1. KNaO₆Sb₂ (R3, No. 146): r2SCAN+D3(BJ) (remark: doubtful: it includes the strain energy of another functional's geometry) enthalpy of mixing ΔH_mix from the R3̄ end members NaSbO₃ and KSbO₃ 23.29 meV/atom
2. GeSi (C2/c, No. 15): DFT (LDA) N(E) within ~0.2 eV of E_F 0.156 states/eV per atom
3. h-BN-type magnesia, (101̄0) surface plane, 9.1 Å film: DFT (PBE) E_vac − E_VBM 5.27 eV [measured: MgO (Fm-3m): ionisation energy 6.7 eV (MIES)]
4. NbMo2 (P-3m1), (10-10) surface, 15.5 Å film: DFT (r2SCAN) average nearest-neighbor distance 2.663 Å, slab thickness d between the centres of the outermost atoms 13.92 Å, minimum distance between any two atoms 2.521 Å
5. O₄SnZr (I4₁/amd, No. 141), (001) surface plane, 6.9 Å film: DFT (PBE) work function Φ 6.68 eV
6. BiNb₆Sb (Pm3̄, No. 200), Sn substitutional on Sb (SnSb), 1 in 4: DFT (PBEsol) (remark: doubtful) N(E) within ~0.4 eV of E_F 0.627 states/eV per atom
7. S₄SnV (P2/m, No. 10), sheet, 3 layers: hybrid DFT (HSE06) calculated band gap 0.00 eV
8. W4SeS7 (R3m), sheet, 1 layer: PBE+D3(BJ) (remark: doubtful) electron affinity (EA) 3.83 eV
9. S₄SnTi (P2/m, No. 10), sheet, 3 layers: PBE+D3(BJ) cleaving energy 0.44 J/m2
10. β-disodium disulfide, neutral antisite S on the Na sublattice (SNa) (site 2 of 2), 32-atom cell, Na-rich: DFT (PBEsol) E_f 4.46 eV
11. α-Al2O3 (R-3c), (0001) surface, 8.8 Å film: PET-OMat-S+D3(BJ) (machine-learned potential) surface energy γ 2.05 J/m2 [measured: Al2O3 (R-3c): mean surface energy 1 J/m² (from equilibrium with liquid nickel, sessile drop)]
12. TaWS3Se (P3m1): r2SCAN+D3(BJ) lattice constant a 3.279 Å, unit-cell edge length c 12.43 Å
13. AlAsInP (Pm, No. 6), neutral missing P atom (VP) (site 1 of 3), 24-atom cell, from the pure elements: DFT (LDA) (remark: doubtful: it includes the strain energy of another functional's geometry) E_f 3.39 eV
14. B₄MoNb (Immm, No. 71): rSCAN N(E) within ~0.4 eV of E_F 0.359 states/eV per atom
15. GeMoSi (Cmcm, No. 63), W substitutional on Mo (WMo), 25% W: DFT (PBE) lattice constant a 4.644 Å, lattice parameter b 8.075 Å, unit-cell edge length c 4.637 Å, mean distance between the dopant and its 10 nearest neighbours 2.681 Å, volume change per atom 0.166 %
16. wurtzite AlP (P63mc), (11-20) surface, 11.7 Å film: DFT (LDA) (remark: doubtful: it includes the strain energy of another functional's geometry) surface energy γ 1.01 J/m2
17. tungsten digermanide (WGe₂) (I4/mmm, No. 139), (100) surface plane, 5.0 Å film: DFT (PBE) (remark: doubtful: it includes the strain energy of another functional's geometry) surface energy γ 1.64 J/m2
18. Mo₃S₈W, sheet: DFT (PBEsol) formation energy per atom -0.96 eV atom⁻¹
19. MoNbS₈W₂ (Pmm2, No. 25), neutral missing S atom (VS) (next to 1 Mo and 2 W), 24-atom cell: PBE+D3(BJ) N(E) within ~0.4 eV of E_F 0.283 states/eV per atom
20. Zn3Ge (I4/mmm), (100) surface, 4.0 Å film: DFT (PBE) surface energy γ 0.69 J/m2
21. ScHf2C3 (P-3m1), neutral Sc vacancy, 24-atom cell, from the pure elements: DFT (PBEsol) E_f 8.74 eV
22. SSe₃Ta₂ (P3m1, No. 156), neutral missing Ta atom (VTa) (next to 6 Se), 24-atom cell, from the pure elements: DFT (LDA) (remark: doubtful: it includes the strain energy of another functional's geometry) E_f 3.60 eV
23. bridgmanite (magnesium metasilicate) (Pnma, No. 62), (001) surface plane, 4.8 Å film: DFT (PBEsol) electron affinity (EA) 2.43 eV
24. hexagonal diamond Si (P63/mmc), (10-10) surface, 16.7 Å film, hydrogen-capped: PBE0@PBE (remark: doubtful: differences from other cells or methods may come from unequal k-meshes, smearings or other settings) E_vac − E_VBM 5.16 eV
25. germanium (Ge): DFT (r2SCAN) mean atomic volume 22.9 A^3/atom [measured: volume 22.63 Å³/atom (298 K, diffraction)]
26. zinc silicon diphosphide (ZnSiP₂) (R3m, No. 160), (112̄0) surface plane, 3.8 Å film: PET-MAD-S 1.6 (machine-learned potential) surface energy γ 0.60 J/m2
27. tin(IV) selenide (SnSe₂), neutral missing Sn atom (VSn) in a sheet, under +0.5% of biaxial strain in its plane, 36-atom cell: DFT (PBE) electron affinity (EA) 5.26 eV
28. Cd₃Ga₂GeO₈ (Cm, No. 8): DFT (PBE) lattice constant a 18.33 Å, lattice parameter b 3.291 Å, unit-cell edge length c 5.964 Å, mass density 6.315 g/cm^3, average nearest-neighbor distance 2.002 Å, lattice angle β of the conventional cell 98.04 °
29. layered hexagonal aluminium nitride, (101̄0) surface plane, 8.6 Å film: WC calculated minimum direct band gap 1.768 eV [measured: AlN (F-43m): smallest direct gap 5.93 eV (film, spectroscopic ellipsometry)]
30. CN₃Zr₆ (R3, No. 146), S substitutional on N (SN) (site 3 of 3), 1 in 9: DFT (r2SCAN) N(E) within ~0.4 eV of E_F 0.495 states/eV per atom
31. Mg₂O₃Zn (P3̄m1, No. 164), Cu substitutional on Zn (CuZn), 1 in 6: DFT (PBEsol) ΔE_sub 2.23 eV
32. As₂Ga₅PSb₂ (R3m, No. 160): SevenNet-0 (machine-learned potential) shear modulus (VRH average) 18.54 GPa, isotropic Young's modulus in the Voigt–Reuss–Hill (VRH) scheme 49.31 GPa, elastic tensor component C11 78.12 GPa, elastic tensor component C12 35.78 GPa, elastic tensor component C13 31.29 GPa, elastic tensor component C33 82.06 GPa